crystal & space group & case & method & remark & result & measured \\
\hline
BaIrS6Sr3 & R-3c & - & PBEsol & - & energy of mixing from Ba4IrS6 and Sr4IrS6 in the R-3c structure 25.39 meV/atom & - \\
Ni11SiY & C2/m & neutral nickel-site vacancy (V(Ni)) (next to 8 Ni and 2 Si), 26-atom cell, from the pure elements & r2SCAN+rVV10 & doubtful: it includes the strain energy of another functional's geometry & formation energy 1.44 eV & - \\
Al2LaLuO6 & P4/mmm & - & HSE06+BSE & - & refractive index at 589 nm with excitons 2.152 & - \\
molybdenum(IV) telluride & P-6m2 & 2D sheet, 1 layer & LDA & - & electron affinity 4.02 eV & MoTe2 (P63/mmc): electron affinity = 4.14 eV (film, 5.6 nm, UPS valence edge combined with the Tauc gap) \\
CrCsH6MgRb & P3m1 & - & HSE06 & - & elastic Debye temperature 256.7 K & - \\
Ga3Ge2IrMg3 (10-10) & P-62m & 17.7 Å film & r2SCAN+rVV10 & - & density of states within about 0.2 eV of the Fermi level 0.345 states/eV per atom & - \\
HgP2 & P43212 & substitutional tellurium on the phosphorus site (Te(P)) (next to 2 P), 1 in 32 & HSE06 & - & calculated widest gap near the Fermi level 1.216 eV; calculated gap between filled and empty levels 0.000 eV & - \\
Co2SiZn (110) & P4/mmm & 11.4 Å film & LDA & doubtful: it includes the strain energy of another functional's geometry & surface energy 2.31 J/m2 & - \\